DFT results

Calculations on NaTlO₂ (R3̄m, no. 166) with HSE06@PBE yield a computed direct band gap of 1.877 eV.

Calculations on Pb₃ZrTi₂O₉ (Pm, no. 6) (-0.5% uniaxial strain along [010]) with r2SCAN meta-GGA yield an atomic volume of 13.6 A^3/atom.

Calculations on Pt₃Cd₃Ga₂ (Pmm2, no. 25) (at 4 GPa) with GGA-PBEsol yield a (V − V0)/V0 of -3.646 %.

Calculations on ordered AlTe₀.₂₅Se₀.₅S₀.₂₅ (P3m1, no. 156) with PBE+D3(BJ) yield a hole effective mass (harmonic mean over directions) of 0.310 m_0.

Calculations on ordered Sn₀.₂₅Si₀.₇₅O₂ (P2/m, no. 10) (-0.75% uniaxial strain along [001]) with PET-OMAD-S (machine-learned potential) yield an atomic volume of 8.8 A^3/atom.

Calculations on Mn3PtNi2Sb3 (P3m1) (-3% biaxial strain in the (0001) plane, other dimensions held) with SevenNet-0 (machine-learned potential) yield an E_strained − E_unstrained of 23.24 meV per atom and an average of the two in-plane principal stresses (tension taken as positive) of -6.902 GPa.

Calculations on NaSr₂AsI₂ (P6̄m2, no. 187) with GGA-PBEsol yield a stiffness matrix element C13 of 11.07 GPa, a stiffness matrix element C33 of 52.45 GPa, a stiffness matrix element C44 of 7.18 GPa, a Poisson's ratio νH in the Hill approximation of 0.305, a longitudinal sound speed in the polycrystalline material of 3.091 km s⁻¹ and a transverse sound velocity vt of the polycrystalline aggregate of 1.638 km s⁻¹.

With GGA-PBEsol, we obtain for AuAgGa4 (Pmn21) a unit-cell parameter a of 3.565 Å, a b-axis length of 7.005 Å, a unit cell dimension c of 8.447 Å, a D_calc of 9.190 g cm⁻³ and a nearest-neighbor distance averaged over all atoms of 2.644 Å.

Calculations on Ga₄Al₂P₅Sb (Cm, no. 8) (+1.6% biaxial strain in the (010) plane, other dimensions held) with GGA-PBEsol yield an electron effective mass m* of 0.13 m_0.

With GGA-PBEsol, we obtain for ordered In₀.₆Al₀.₄As₀.₈Sb₀.₂ (Cm, no. 8) a softest optical mode frequency at q = 0 (negative if unstable) of 45.33 1/cm.

With GGA-PBEsol, we obtain for LaLiOS (P4/nmm) an atomic volume of 17.1 A^3/atom.

With PBE+U, we obtain for Na₅CoSO₂ (P4/mmm, no. 123) (-1.5% biaxial strain in the (001) plane, other dimensions held) a largest atomic spin magnetic moment of 1.922 μ_B.

Calculations on ordered InP₀.₄As₀.₄Sb₀.₂ (I4̄m2, no. 119) with GGA-PBEsol yield a ΔEf of -0.15 eV atom⁻¹.

With DFT-LDA, we obtain for Ga3AlNSb3 (P3m1) (remark: doubtful: it includes the strain energy of another functional's geometry) a ΔEf of 0.12 eV atom⁻¹.

Calculations on CuGaSSe (Cc, no. 9) (+0.75% biaxial strain in the (001) plane) with HSE06+D3(BJ)-ATM yield a computed electronic band gap of 1.50 eV. Experimentally, unstrained CuGaSSe (I-42d) has an optical gap of 1.92 eV (temperature not clearly stated, probably 77 K, absorption).

With MACE-MPA-0 (machine-learned potential), we obtain for PtCd₂ (Fm3̄m, no. 225) an atomic volume of 22.3 A^3/atom.

With SevenNet-l3i5 (machine-learned potential), we obtain for Ni₄InSi (P6̄m2, no. 187) a K0 of 159 GPa.

Calculations on Sr2ZrTiO6 (P4mm) with GGA-PBEsol yield a static relative permittivity of 60.2.

With LDA (VWN), we obtain for MgHgF₃ (Pm3̄m, no. 221) a computed electronic band gap of 0.00 eV.

With r2SCAN meta-GGA, we obtain for CrNbF₆ (I4/mmm, no. 139) a net magnetic moment μ of 0.38 μ_B/atom.

With PBE+D3(BJ), we obtain for NbPBr (P6̄m2, no. 187) (-1.5% biaxial strain in the (0001) plane, other dimensions held) an electronic density of states near the Fermi level (within about 0.4 eV) of 0.639 states/eV per atom, an E_strained − E_unstrained of 5.451 meV per atom and an average of the two in-plane principal stresses (tension taken as positive) of -2.908 GPa.

With GGA-PBEsol, we obtain for wurtzite GaN (P63mc) (-2% uniaxial strain along [1-100]) (remark: without LO-TO splitting) a highest Γ-point phonon frequency of 683 1/cm. When unstrained GaN (P63mc) is measured, the highest zone-centre phonon is 692 cm⁻¹ (300 K, inelastic x-ray scattering).

With GGA-PBE, we obtain for Mn₂Pt₃Ni₃ (P6₃/mmc, no. 194) a largest atomic spin magnetic moment of 3.510 μ_B.

With DFT-LDA, we obtain for Li₂CdSnSi₂ (R3m, no. 160) (on the lattice of Li2CdSnGe2) an electronic density of states near the Fermi level (within about 0.2 eV) of 0.179 states/eV per atom.

Calculations on baddeleyite (zirconia) (+1.5% uniaxial strain along [010], other dimensions held) with GGA-PBEsol (remark: doubtful) yield a hole effective mass (harmonic mean over directions) of 2.883 m_0.

Calculations on RhFe₄ (R3̄m, no. 166) with WC yield a net magnetic moment μ of 1.99 μ_B/atom. Measurements on Fe0.8Rh0.2 (alloy) find a saturation moment per atom of 2.42 μB.

Calculations on Cd2AsCl (P3m1) (-2.4% biaxial strain in the (0001) plane) with GGA-PBE yield an atomic volume of 30.0 A^3/atom.

Calculations on AuNi₆Al (P4/mmm, no. 123) with revTPSS (remark: doubtful: it includes the strain energy of another functional's geometry) yield a ΔEf of -0.16 eV atom⁻¹.

With GGA-PBE, we obtain for rock-salt yttrium monotelluride (Fm3̄m, no. 225) an atomic volume of 29.3 A^3/atom. Experimentally, it has a volume of 28.57 Å³/atom (diffraction).

Calculations on AuNi₃ (Pmmm, no. 47) with GGA-PBEsol yield an atomic volume of 12.1 A^3/atom.

With PBE+D3(BJ), we obtain for Al3As2Sb (I-4m2) (+1.5% uniaxial strain along [001]) (remark: doubtful) an electron effective mass m* of 0.13 m_0.

Calculations on body-centered cubic tungsten with GGA-PBEsol yield an electronic density of states near the Fermi level (within about 0.2 eV) of 0.460 states/eV per atom, an average vF of 8.226 10⁵ m/s, a modulus of rigidity (Hill average) of 158.5 GPa, a Young's modulus (Voigt–Reuss–Hill average) of 408.8 GPa, a stiffness matrix element C11 of 547.5 GPa and a stiffness matrix element C12 of 212.3 GPa. Experiment gives W (Im-3m) a shear modulus of 153 GPa (bcc), a Young's modulus of 410 GPa (bcc), a C11 of 517 GPa (bcc, single crystal) and a C12 of 204 GPa (single crystal, 300 K).